First-principles data

We ran MACE-MPA-0 (machine-learned potential) on MnFe5Ni4 (P4/mmm) and found that its elastic stiffness constant C44 is 112.2 GPa and its Poisson's ratio ν_H in the Hill approximation is 0.303. When AlHf2 (P6_3/mmc) is calculated with PET-OMAD-S (machine-learned potential), the elastic stiffness constant C44 is 56.26 GPa, the largest normal-mode wavenumber at the simulation cell's Brillouin-zone center is 306.1 1/cm, the Poisson's ratio ν_H in the Hill approximation is 0.269, the aggregate compressional wave velocity V_P is 4.151 km s⁻¹, the polycrystalline shear wave velocity is 2.333 km s⁻¹ and the Debye temperature Θ_D from the average sound velocity is 287.7 K. When NaRhS2 (P-3m1) is calculated with SOGGA, the elastic stiffness constant C44 is 29.88 GPa, the Poisson's ratio ν_H in the Hill approximation is 0.285, the aggregate compressional wave velocity V_P is 5.267 km s⁻¹, the polycrystalline shear wave velocity is 2.886 km s⁻¹ and the Debye temperature Θ_D from the average sound velocity is 370.0 K. We ran PET-OMat-S (machine-learned potential) on KGeVCl6 (P312) and found that its elastic stiffness constant C44 is 6.32 GPa, its Poisson's ratio ν_H in the Hill approximation is 0.334, its aggregate compressional wave velocity V_P is 3.206 km s⁻¹, its polycrystalline shear wave velocity is 1.601 km s⁻¹ and its Debye temperature Θ_D from the average sound velocity is 173.5 K. We ran MACE-MPA-0 (machine-learned potential) on SrLa2P (R3m) and found that its elastic stiffness constant C44 is 6.18 GPa, its Poisson's ratio ν_H in the Hill approximation is 0.331, its aggregate compressional wave velocity V_P is 3.150 km s⁻¹, its polycrystalline shear wave velocity is 1.582 km s⁻¹ and its Debye temperature Θ_D from the average sound velocity is 156.1 K. When Cu5Pd2Rh (I4/mmm) is calculated with PET-MAD-S 1.6 (machine-learned potential), the elastic stiffness constant C44 is 100.0 GPa, the Poisson's ratio ν_H in the Hill approximation is 0.367, the aggregate compressional wave velocity V_P is 4.630 km s⁻¹, the polycrystalline shear wave velocity is 2.125 km s⁻¹ and the Debye temperature Θ_D from the average sound velocity is 305.3 K. When LaCaSe2 (I4_1/amd) is calculated with PET-OMAD-S (machine-learned potential), the elastic stiffness constant C44 is 12.38 GPa, the Poisson's ratio ν_H in the Hill approximation is 0.299, the aggregate compressional wave velocity V_P is 4.160 km s⁻¹, the polycrystalline shear wave velocity is 2.226 km s⁻¹ and the Debye temperature Θ_D from the average sound velocity is 248.8 K. When SrPtO3 (R-3) is calculated with SevenNet-0 (machine-learned potential), the elastic stiffness constant C44 is 32.77 GPa, the Poisson's ratio ν_H in the Hill approximation is 0.435, the aggregate compressional wave velocity V_P is 4.034 km s⁻¹, the polycrystalline shear wave velocity is 1.363 km s⁻¹ and the Debye temperature Θ_D from the average sound velocity is 189.9 K. When Al3PtTi2 (P6_3/mmc) is calculated with EAM (force field) (remark: doubtful: it relaxed to a cell whose proportions differ from the given one's by over 8%), the elastic stiffness constant C44 is 17.46 GPa, the Poisson's ratio ν_H in the Hill approximation is 0.400, the aggregate compressional wave velocity V_P is 4.532 km s⁻¹, the polycrystalline shear wave velocity is 1.853 km s⁻¹ and the Debye temperature Θ_D from the average sound velocity is 244.9 K. We ran PET-MAD-S 1.6 (machine-learned potential) on CuAuRh2Sc4 (R-3m) and found that its elastic stiffness constant C44 is 44.36 GPa, its Poisson's ratio ν_H in the Hill approximation is 0.335, its aggregate compressional wave velocity V_P is 4.740 km s⁻¹, its polycrystalline shear wave velocity is 2.361 km s⁻¹ and its Debye temperature Θ_D from the average sound velocity is 304.8 K. When Al4Cu15Ag (P4/mmm) is calculated with PET-OMat-S (machine-learned potential), the elastic stiffness constant C44 is 76.34 GPa and the Poisson's ratio ν_H in the Hill approximation is 0.340. We ran PET-OMat-S (machine-learned potential) on WHf2Si2 (P4/mbm) and found that its elastic stiffness constant C44 is 135.6 GPa, its Poisson's ratio ν_H in the Hill approximation is 0.220, its aggregate compressional wave velocity V_P is 5.337 km s⁻¹, its polycrystalline shear wave velocity is 3.197 km s⁻¹ and its Debye temperature Θ_D from the average sound velocity is 412.0 K. When zircon-type ZrSiO4 is calculated with r2SCAN meta-GGA, the elastic stiffness constant C44 is 110.3 GPa, the Poisson's ratio ν_H in the Hill approximation is 0.296, the aggregate compressional wave velocity V_P is 8.948 km s⁻¹, the polycrystalline shear wave velocity is 4.815 km s⁻¹ and the Debye temperature Θ_D from the average sound velocity is 720.5 K. In experiments on ZrSiO4 (I41/amd), the C44 is 113.6 GPa (ultrasonic pulse superposition and phase comparison), the Poisson's ratio is 0.25 (zircon, 298 K), the longitudinal speed of sound is 8.935 km/s (zircon, single crystal, 298 K, Hill average from single-crystal elastic constants, ultrasonic pulse), the transverse speed of sound is 4.828 km/s (zircon, single crystal, 298 K, Hill average from single-crystal elastic constants, ultrasonic pulse) and the Debye temperature is 725 K (zircon, derived from elastic constants). When Na2BaSiSe4 (I-42m) is calculated with DFT (PBEsol), the elastic stiffness constant C44 is 11.50 GPa. We ran MACE-MPA-0 (machine-learned potential) on Al3TiHf2 (P6_3/mmc) and found that its elastic stiffness constant C44 is 76.46 GPa, its Poisson's ratio ν_H in the Hill approximation is 0.264, its aggregate compressional wave velocity V_P is 5.529 km s⁻¹, its polycrystalline shear wave velocity is 3.129 km s⁻¹ and its Debye temperature Θ_D from the average sound velocity is 396.5 K. We ran MACE-MPA-0 (machine-learned potential) on NiPtRhW (I-4m2) and found that its elastic stiffness constant C44 is 145.6 GPa, its Poisson's ratio ν_H in the Hill approximation is 0.312, its aggregate compressional wave velocity V_P is 5.372 km s⁻¹, its polycrystalline shear wave velocity is 2.805 km s⁻¹ and its Debye temperature Θ_D from the average sound velocity is 386.5 K.